Benchmark for β-LiAsSe2

Band gap: calculated: DFT (PBEsol) 0.47 eV; G0W0 from r2SCAN 0.96 eV; DFT (r2SCAN) 0.92 eV; hybrid DFT (HSE06) 1.13 eV; rev-vdW-DF2 0.51 eV; HSE06@PBE 1.11 eV; r2SCAN+rVV10 0.79 eV; GW (G0W0 from r2SCAN) 1.30 eV; DFT (PBE) 0.67 eV; PBE+D2 0.56 eV; DFT-LDA 0.63 eV; DD-RSH-CAM with spin-orbit coupling 1.13 eV; GW (G0W0 from PBE) 1.08 eV; GW (G0W0 from PBEsol) 0.67 eV | measured: 1.11 eV (powder); 1.06 eV (powder)
Volume: calculated: rev-vdW-DF2 21.51 Å³/atom; PET-OMAD-S (machine-learned potential) 20.91 Å³/atom; DFT (PBEsol) 20.68 Å³/atom; PBE+D2 20.7 Å³/atom; PET-OMAD-S+D3(BJ) (machine-learned potential) 19.24 Å³/atom; PW91 22.41 Å³/atom; r2SCAN+D4 22.1 Å³/atom; hybrid DFT (HSE06) 22.68 Å³/atom; DFT (PBE) 22.65 Å³/atom; r2SCAN+rVV10 21.94 Å³/atom; PBE+D3 21.39 Å³/atom; vdW-DF3-opt2 21.45 Å³/atom; PET-OMat-S (machine-learned potential) 22.72 Å³/atom; DFT (r2SCAN) 22.75 Å³/atom | measured: 21.74 Å³/atom (100 K, diffraction)